Crystal; Symmetry; Case; experimental value; Theory; Remark; Result
PbGaAlTe4; I222; -; -; DFT (PBE); doubtful; hole effective mass (harmonic mean over directions) 0.331 mₑ
Pb2FeNbO6; P4/mmm; -; PbFe0.5Nb0.5O3 (alloy, rhombohedral perovskite, R3): ordered moment = 2.55 μB (polycrystal, for Fe, 4.2 K, neutron diffraction); DFT (PBE); not the ground state; "N(E) within ~0.2 eV of EF 0.268 states/eV per atom; spin polarisation near the Fermi level -48.64 %; highest spin magnetic moment among all atomic sites 3.479 μB"
ordered PbZr0.5Ti0.5O3; No. 123; -; -; DFT-LDA; -; mean atomic volume 12.9 Å3/atom
AgLi7O4; No. 215; -; -; PBE+D2; -; enthalpy of formation -1.74 eV/atom
hcp scandium; No. 194; -; volume = 25.00 Å³/atom (diffraction); PET-MAD-S 1.6 (machine-learned potential); -; mean atomic volume 25.2 Å3/atom
cubic strontium stannate; No. 221; at 2.5 GPa; -; r2SCAN meta-GGA; -; electron effective mass 0.23 mₑ
HfGeSi4N8; No. 82; under uniaxial strain of +1.5% in the [001] direction, other dimensions fixed; -; DFT (PBE); doubtful; hole effective mass (harmonic mean over directions) 2.460 mₑ
AlNbRu6; P4/mmm; +3.6% biaxial strain in the (001) plane; -; r2SCAN meta-GGA; -; mean atomic volume 14.4 Å3/atom
orthorhombic TiNiSi; Pnma; -; -; DFT-LDA; -; N(E) within ~0.4 eV of EF 0.503 states/eV per atom
Zn4CdMgO6; No. 10; (001) biaxial strain, ε = +0.8%; -; HSE06@PBE; -; calculated bandgap 2.30 eV
In3PBi2; No. 156; -; -; DFT (PBEsol); -; "stiffness matrix element C44 14.64 GPa; Poisson's ratio (Hill) 0.331; polycrystalline longitudinal elastic wave velocity vl 3.089 km s⁻¹; S-wave velocity of the polycrystalline material 1.554 km s⁻¹; elastic-constant Debye temperature TD 161.1 K"
TaNbCSi; No. 160; using the ZrTaCSi cell parameters; -; DFT-LDA; -; "N(E) within ~0.2 eV of EF 0.691 states/eV per atom; mean Fermi velocity ⟨vF⟩ 4.838 10⁵ m/s"
AgAuF4; I4/mcm; on the lattice of NaAuF4; -; DFT (PBE); doubtful; mean nearest-neighbour distance 2.064 Å
Sb2Se2Te; No. 166; -; -; r2SCAN+D3(BJ); -; enthalpy of formation -0.19 eV/atom
Sc2GaN3; No. 156; -; -; CHGNet 0.3.0+D3(BJ) (machine-learned potential); -; mean atomic volume 13.3 Å3/atom
RuCu2Co2; I4/mmm; on the lattice of RuRh2Co2; -; DFT (PBEsol); -; "N(E) within ~0.2 eV of EF 1.122 states/eV per atom; spin polarisation near the Fermi level -32.16 %; highest spin magnetic moment among all atomic sites 1.634 μB"
paratellurite (tellurium dioxide); -; -; bulk modulus = 44.45 GPa (tetragonal, 293 K, isothermal, Hill average from single-crystal constants, ultrasonic pulse); DFT (PBEsol); -; incompressibility 45 GPa
Ta4Ge3C; No. 215; -; -; PET-OMAD-S (machine-learned potential); -; lowest optical phonon frequency at Γ (imaginary shown as negative) -57.31 1/cm
SnBaS2; No. 14; -; volume = 28.57 Å³/atom (diffraction); PET-OMat-S (machine-learned potential); -; mean atomic volume 31.0 Å3/atom
ScPb2TaO6; Amm2; +1% biaxial strain in the (001) plane; -; PET-OMat-S (machine-learned potential); -; mean atomic volume 14.4 Å3/atom
TiCdCu2S4; No. 121; (110) biaxial strain, ε = -0.75%; -; HSEsol; -; calculated bandgap 1.70 eV
ordered Y3Sc0.5Al0.5N4; No. 166; -; -; r2SCAN meta-GGA; -; "D_calc 5.533 g cm⁻³; mean nearest-neighbour distance 2.363 Å; a-axis length 3.372 Å; cell length c 65.62 Å; Al-site bond length averaged over the 6 nearest neighbours 2.239 Å"
ordered In0.25Al0.75Sb0.25As0.75; No. 8; -; -; DFT (PBEsol); -; "hole effective mass (harmonic mean over directions) 0.161 mₑ; GH 32.91 GPa; E_Hill 84.07 GPa; Poisson's ratio (Hill) 0.277; theoretical Vickers hardness (Hv, empirical model) 4.969 GPa"
Cu2PbPAs; P4mm; -; -; DFT (PBE); -; mean atomic volume 21.4 Å3/atom